Within PET-OMat-S+D3(BJ) (machine-learned potential), wurtzite MgTe in P63mc (-1.5% uniaxial strain along [11-20]) is found to have a strain energy E_s of 0.779 meV atom⁻¹ and a uniaxial stress (tension positive) of -0.497 GPa. Within DFT-r2SCAN, TiMo5Ge2 in P-4m2, no. 115 is found to have a V/N of 15 A^3/atom. Within PBEsol+DMFT, MgAg2MoSe4 in I-4, no. 82 (remark: not the ground state) is found to have a maximum long-time d-shell magnetic moment in the paramagnetic phase of 1.753 Bohr magnetons and a maximum short-time (τ = 0) d-shell moment of 2.279 Bohr magnetons. Within DFT-r2SCAN, VNi2Si in P2_1/m, no. 11 (at a pressure of 15 GPa) is found to have a V/N of 11 A^3/atom. Within TM, Ba2SrFe3O9 in P-3m1, no. 164 is found to have a net magnetization of 0.7 Bohr magnetons per atom. Within r²SCAN+D3(BJ), C16H10HgN4O2 in P-1, no. 2 (at a pressure of 4.5 GPa) is found to have an electron band mass of 0.61 m_0. Within DFT-PBEsol, HfVSb in I4/mmm, no. 139 ((110)-plane biaxial strain: +0.5%) is found to have a density of electronic states g(E) within roughly 0.2 eV on either side of the Fermi level of 0.562 states/eV per atom, a strain energy E_s of 1.046 meV atom⁻¹ and an average in-plane normal stress (+ tensile, − compressive) of 1.724 GPa. Within rev-vdW-DF2, Pb2ZnO2Cl2 in C2/m (+3% biaxial strain in the (001) plane) is found to have a strain energy E_s of 9.917 meV atom⁻¹ and an average in-plane normal stress (+ tensile, − compressive) of 2.631 GPa. antimonyl bromide in P4/nmm, no. 129 was studied in rev-vdW-DF2, where its ρ_calc equals 6.014 g/cc, its mean distance to the closest neighbouring atom equals 2.553 Å, its cell length a equals 3.825 Å, its c equals 8.214 Å and its average nearest-neighbor distance at the 4-coordinate Sb site equals 2.269 Å. Pt2Pd2GeSi3 in Pm, no. 6 was studied in DFT-PBEsol, where its V/N equals 15 A^3/atom. Co3GaGe2 in P6/mmm, no. 191 was studied in DFT-HSE06, where its density of electronic states g(E) within roughly 0.2 eV on either side of the Fermi level equals 0.213 states/eV per atom, its spin polarisation of the electronic states near the Fermi level equals -20.47 % and its maximum local spin moment equals 0.481 Bohr magnetons. TaVP2O10 in P4mm (at 4 GPa) was studied in DD-RSH-CAM, where its theoretical lowest direct band-gap energy E_dir equals 4.617 eV and its median energy of optical transitions equals 10.43 eV. In5Ga2AlN8 in P3m1 was studied in DFT-r2SCAN, where its V/N equals 14 A^3/atom. ScLi4Sn in F-43m, no. 216 was studied in RPA@r²SCAN, where its ΔH_f equals -0.1 eV atom⁻¹. SrCaIr3Rh in R-3m, no. 166 was studied in SG4, where its ΔH_f equals -0.2 eV atom⁻¹. Within DFT-r2SCAN, Cs2AuBi in Cmcm, no. 63 (+3% biaxial strain parallel to (100), zero out-of-plane strain) is found to have a theoretical lowest direct band-gap energy E_dir of 0.937 eV. Au in R-3m was studied in HSE03+SOC, where its theoretical VBM–CBM gap equals 0.0 eV. In experiments on Au (Fm-3m), the band gap is 0 eV (a metal, no gap). V2MoO6 in P-31m, no. 162 was studied in CHGNet 0.3.0 (machine-learned potential), where its V/N equals 11 A^3/atom. IrSn4 in Ccce (+1% uniaxial strain along [001]) was studied in DFT-PBEsol, where its V/N equals 23 A^3/atom. Measurements on unstrained IrSn4 (I41/acd) find a volume of 22.66 Å³/atom (diffraction). blue gold (AuIn2) (under uniaxial strain of -1.5% in the [111] direction) was studied in DFT-PBEsol, where its theoretical VBM–CBM gap equals 0.0 eV. Experiment gives unstrained AuIn2 (Fm-3m) a band gap of 0 eV (a metal, no gap). Within DD-RSH-CAM, carbon dioxide in Pnma, no. 62 (at a pressure of 2 GPa) is found to have a theoretical VBM–CBM gap of 12.2 eV. Ta3NbRu4 in I4/mmm (-0.8% uniaxial strain along [110]) was studied in DFT-r2SCAN, where its mean strain normal to the load axis equals 0.225 %. Within DFT-PBEsol, ScPd2Sb in Immm, no. 71 is found to have a ΔH_f of -0.9 eV atom⁻¹. Within BLYP, Cr4Zn2CN in P-3m1 (remark: doubtful: it includes the strain energy of another functional's geometry) is found to have a ΔH_f of -0.1 eV atom⁻¹.